1. LaCu2InO4 (C2/m), -2% biaxial strain in the (001) plane: SevenNet-0 (machine-learned potential) lowest optical phonon at the zone centre (negative if imaginary) 77.30 cm⁻¹
2. VTa3O10 (Pm), at 10 GPa: DFT (PBEsol) volume 13 Å³ per atom
3. rock-salt PbTe: DFT (PBEsol) volume 33 Å³ per atom; vs measured: volume 33.36 Å³/atom (120 K, diffraction)
4. graphite (C) (P6_3/mmc), -1% biaxial strain in the (0001) plane: rev-vdW-DF2 energy relative to the unstrained cell 7.288 meV/atom, mean in-plane stress, positive in tension -13.08 GPa
5. CdRbSb (P4/nmm), +2.4% biaxial strain in the (001) plane: r2SCAN meta-GGA lattice constant a 5.050 Å, lattice constant c 8.357 Å, density 4.982 g/cm³, mean distance to the nearest neighbour 3.259 Å, shortest distance from Cd to its first shell of neighbours 3.007 Å, longest distance from Cd to its first shell of neighbours 3.007 Å; vs measured: unstrained CdRbSb (P4/nmm): a = 4.823 Å (single crystal, 100 K, single-crystal X-ray diffraction)
6. Co3Fe (R-3m): WC density of states within about 0.2 eV of the Fermi level 1.140 states/eV per atom, mean Fermi velocity 2.915 10⁵ m/s, spin polarisation near the Fermi level -43.67 %, largest spin moment on one atom 2.212 μB
7. PtNiAs (P4/nmm): DFT (PBEsol) formation energy -0.2 eV per atom
8. Ni3W2Si (P6_3/mmc), -0.5% uniaxial strain along [0001]: DFT (PBE) lattice constant a 4.757 Å, lattice constant c 7.508 Å, density 12.91 g/cm³, mean distance to the nearest neighbour 2.465 Å, shortest distance from Si to its first shell of neighbours 2.339 Å, longest distance from Si to its first shell of neighbours 2.339 Å